First-principles data

Formula; Space group; Case; measured; Functional; Remark; Result
Pt3S4Se2; P-3m1; +1.5% biaxial strain in the (0001) plane; -; rVV10; -; "a 3.741 Å; lattice parameter c 14.96 Å; ρ_calc 7.979 g cm⁻³; mean nearest-neighbour (NN) spacing 2.486 Å; distance from sulfur to the closest atom in its first coordination shell 2.463 Å; longest S–X distance (X = first-shell neighbor) 2.475 Å"
S5Sn4Zn; I4/mmm; -; -; HSE06; -; calculated E_gap 0.47 eV
Pb2HfNbO6; P4/mmm; -1% uniaxial strain along [001]; -; PBEsol; -; cell volume per atom 13.5 Å^3/atom
C2Mo; P6_222; -; -; PBEsol; -; frequency of the lowest Γ-point optical mode (negative values denote imaginary frequencies) -458.9 cm^-1
h-BN; -; +1.5% shear strain between [11-20] and [1-100]; unstrained BN (hexagonal, P63/mmc): band gap = 6.4 eV (approximate); HSE06@PBE; -; calculated E_gap 4.80 eV
Au2PbSb2; Cmcm; -; -; PBE; without LO-TO splitting; highest-frequency Γ mode without LO–TO splitting 208 cm^-1
antifluorite Rb2S; Fm-3m; at 6 GPa; Rb2S (Fm-3m) at ambient pressure: volume = 37.31 Å³/atom (diffraction); PET-MAD-S 1.6 (machine-learned potential); -; cell volume per atom 31.5 Å^3/atom
Hf2ZrS6; C2/m; -1.5% biaxial strain in the (001) plane; -; PBE+D3(BJ); -; "directionally averaged hole effective mass (harmonic mean) 0.615 m_e; E_strain 5.450 meV atom⁻¹; mean in-plane normal stress in the tension-positive convention -2.660 GPa"
Sn2Si3Ge5; I-4m2; -; -; LAK; -; calculated minimum vertical band gap 0.547 eV
La2CoFeO6; P4/mmm; -; -; optB88-vdW; -; calculated E_gap 0.00 eV
Mo2NbNi12Ta; Pmm2; -2.25% biaxial strain in the (001) plane; -; LDA; -; cell volume per atom 11.1 Å^3/atom
Cd3Te4Zn; Cm; +1.5% biaxial strain in the (001) plane; -; r2SCAN; -; "longest Cd–X distance (X = first-shell neighbor) 2.864 Å; (001) out-of-plane strain -1.599 %"